Calculated properties

* Ge3Si (P-4m2, No. 115), uniaxial strain ε = -0.75% along [100]: PET-OMat-S (machine-learned potential) V/N 22.8 Å3/atom
* InBeP (P4/nmm, No. 129): PBE V/N 18.2 Å3/atom
* Sr2AlVO6 (P4/mmm, No. 123): PET-OMat-S (machine-learned potential) V/N 11.4 Å3/atom
* PtPd5 (Pmmm): PET-OMat-S (machine-learned potential) V/N 15.3 Å3/atom
* galena (PbS) (Fm-3m, No. 225), uniaxial strain ε = +0.75% along [001]: PET-OMat-S (machine-learned potential) V/N 27.2 Å3/atom; vs measured: unstrained PbS (Fm-3m): volume 26.06 Å³/atom (250 K, diffraction)
* BaSrHf2O6 (Fm-3m, No. 225), +0.8% biaxial strain parallel to (110): MACE-MPA-0 (machine-learned potential) V/N 14.7 Å3/atom
* Sc2InN3 (P4/mmm, No. 123): PBEsol V/N 11.7 Å3/atom
* GeTe (Ibam, No. 72): LDA V/N 34.0 Å3/atom; vs measured: GeTe (Fm-3m): volume 27.27 Å³/atom (diffraction)
* orthorhombic RuB2, +1.6% biaxial strain parallel to (001): MACE-MPA-0 (machine-learned potential) V/N 9.1 Å3/atom; vs measured: unstrained RuB2 (Pmmn): volume 8.97 Å³/atom (diffraction)
* TaMo5N6 (C2/m, No. 12): PET-MAD-S 1.6 (machine-learned potential) V/N 10.1 Å3/atom
* SiGe (R3m, No. 160), +1% biaxial strain parallel to (11-20): PBEsol V/N 21.6 Å3/atom
* AuTe2I (Pmma, No. 51), -1.5% biaxial strain parallel to (010): r²SCAN V/N 31.2 Å3/atom; vs measured: unstrained AuTe2I (Pmma): volume 30.24 Å³/atom (diffraction)